[r2SCAN] Ca7Ge3N2 (Cmmm): mass per unit volume = 3.28 g/cc, decomposition energy (negative if stable) = -8 meV/atom, cohesive energy of the solid = 3.85 eV per atom, DOS at the Fermi level = 0.16 per eV per atom
[HSE06] Li2SiO3 (Cmc21): calculated smallest direct gap = 7.49 eV
[G₀W₀@r2SCAN] BaMg2P2 (#164): bandgap calculated with G0W0 = 2.15 eV
[the study of adsorption in HSE06+D4 (starting from r2SCAN's structures)] AgHg2AlS4 (I-42m), (001) surface: ΔE_ads of H (HSE06-D4) = 0.94 eV
[r2SCAN] Sc4S3 (Cmmm), (201) surface (remark: on (201), with the saddle 0.09 eV below the gas): E_a(NH3(g) dissociative adsorption, r2SCAN) = 0.00 eV
[r2SCAN] Sr2(O2)F2 (C2/m): mass per unit volume = 4.38 g/cc, decomposition energy (negative if stable) = 17 meV/atom, cohesive energy of the solid = 4.97 eV per atom
[r2SCAN] AgGeLa3S7(10-10) surface (#173): non-dissociative H2 adsorption energy with the r2SCAN functional = -0.14 eV
[r2SCAN+rVV10] In2Te (#164): atomic volume = 34.5 Å^3/atom
[r2SCAN] PbPd5Si(113) surface (#123): surface energy γ = 1.41 J/m^2
[r2SCAN+D4] AlC4N2H4Br3 (#15): atomic volume = 15.3 Å^3/atom [observed: volume 15.39 Å³/atom (123 K, diffraction)]
[r2SCAN] Eu2Si (#62): maximum local magnetic moment = 6.86 μB, net magnetization = 1.88 T, Fermi-level spin polarization magnitude = 100 %, magnetic energy difference ΔE = E_other − E_FM (lowest-energy other order) = 21 meV per magnetic atom
[PBEsol] B20 chromium monogermanide(110) surface (#198): surface energy γ = 1.95 J/m^2